Calculated properties

Compound; Space group; Case; experiment; Functional; Remark; Result
NiLa2Te; R-3m; -; -; HSE06; -; "N(E) within ~0.2 eV of EF 0.297 states/eV per atom; average electron speed at the Fermi level 2.472 10⁵ m/s"
InPtAu2; I4/mmm; -; -; SG4; -; enthalpy of formation -0.18 eV atom⁻¹
CsY2RbS4; P-6m2; -; -; r²SCAN; -; CBM effective mass 0.55 mₑ
SiGeN2O; P1; +0.75% equibiaxial strain in (001); -; HSE06; -; calculated band gap 5.09 eV
GeSe2; P63mc; -; -; r²SCAN+rVV10; without LO-TO splitting; maximum zone-center phonon frequency (no LO-TO splitting) 301 cm^-1
LiNbO3-type zinc metagermanate; -; -1% uniaxial deformation along [11-20]; -; rigid-ion Morse (force field); -; "elastic strain energy 0.970 meV/atom; σ (uniaxial, tension positive) -3.311 GPa"
yttrium digermanate (Y2Ge2O7); C2/m; +2% equibiaxial strain in (001); -; HSE06; without LO-TO splitting; maximum zone-center phonon frequency (no LO-TO splitting) 955 cm^-1
VAu3Se4; P-43m; -; -; PBEsol; -; cell volume per atom 26.3 Å3/atom
VMg2O4; C2/m; -; -; r²SCAN; -; cell volume per atom 11.4 Å3/atom
BiLi2CsBr6; R-3; -; -; r²SCAN+D3(BJ); -; enthalpy of formation -1.62 eV atom⁻¹
WNb; Imma; -; -; vdW-DF3-opt2; -; N(E) within ~0.4 eV of EF 0.707 states/eV per atom
rutile germanium(IV) oxide; -; -; volume = 9.26 Å³/atom (diffraction); PBEsol; -; cell volume per atom 9.4 Å3/atom
CuNiLaCa; Amm2; uniaxial strain ∥ [001]: -4.5%, transverse dimensions constant; -; PBEsol; -; lowest optical-branch frequency at the BZ center (negative for an imaginary mode) 88.41 cm^-1
ZnPdRhIn; F-43m; -; -; PBEsol; -; cell volume per atom 15.1 Å3/atom
NiCoZr2; P21/m; -1% equibiaxial strain in (001); -; EAM (force field); doubtful: it relaxed to a cell whose proportions differ from the given one's by over 8%; lowest optical-branch frequency at the BZ center (negative for an imaginary mode) 52.99 cm^-1
AlIn3As4; P3m1; -; -; PBEsol; -; lowest optical-branch frequency at the BZ center (negative for an imaginary mode) 35.50 cm^-1
PtNiCr2N; P4/mmm; -; -; PET-OMat-S (machine-learned potential); -; cell volume per atom 11.6 Å3/atom
HgPb3Se3Te; R3m; -; -; optB88-vdW; without LO-TO splitting; maximum zone-center phonon frequency (no LO-TO splitting) 133 cm^-1
CdSr2Ba; I4/mmm; -; -; PET-OMat-S (machine-learned potential); -; "shear modulus (VRH average) 8.69 GPa; polycrystalline Young's modulus (Hill) 21.38 GPa; elastic stiffness c11 24.21 GPa; elastic stiffness c12 9.31 GPa; elastic stiffness c13 7.97 GPa; elastic stiffness c33 20.63 GPa"
BeZn3S4; P-43m; -0.8% uniaxial strain along [001]; -; HSE06; -; calculated band gap 4.01 eV
KCsBrI; R3m; uniaxial strain ∥ [0001]: +2%, transverse dimensions constant; -; PBEsol+D3; -; calculated band gap 3.92 eV
Ti2N; R-3m; -; -; HISS; doubtful: the cell is unstable against strain in DFT; "elastic stiffness c11 373.8 GPa; elastic stiffness c12 126.0 GPa; elastic stiffness c13 98.41 GPa; elastic stiffness c33 374.4 GPa; elastic stiffness c44 -27.86 GPa"
NaK2RbI4; P2/m; -; -; LDA; -; calculated Eg (direct) 3.579 eV
PtTi2Si2; Immm; -; -; HSE06; -; enthalpy of formation -0.92 eV atom⁻¹
Zr2InN; P63/mmc; +1.5% uniaxial strain along [0001], other dimensions held; -; HSE06; -; lowest optical-branch frequency at the BZ center (negative for an imaginary mode) 63.29 cm^-1
TaHf3C4; I4/mmm; -; -; PBEsol; -; cell volume per atom 11.8 Å3/atom
aluminum orthoniobate (AlNbO4); Cmmm; -; -; SCAN+rVV10; -; cell volume per atom 10.2 Å3/atom
Zn2Ag2Y; I4/mmm; -1.2% equibiaxial strain in (110); -; r²SCAN+D3(BJ)-ATM+SOC; -; N(E) within ~0.2 eV of EF 0.495 states/eV per atom
Al3ScInN5; R3m; in the unit cell of InGaAl3N5; -; r²SCAN; -; "mean nearest-neighbour (NN) spacing 1.910 angstrom; ⟨d⟩ from the Sc site to its 4 NNs 2.023 angstrom"
Rh3V2; Immm; under 4 GPa; -; PBEsol; -; cell volume per atom 13.1 Å3/atom
Fe4Y2Si3Ge; Amm2; -; -; r²SCAN; -; lowest optical-branch frequency at the BZ center (negative for an imaginary mode) 116.5 cm^-1
ZnBeS2; Pmn21; -; -; r²SCAN+SOC; -; cell volume per atom 16.8 Å3/atom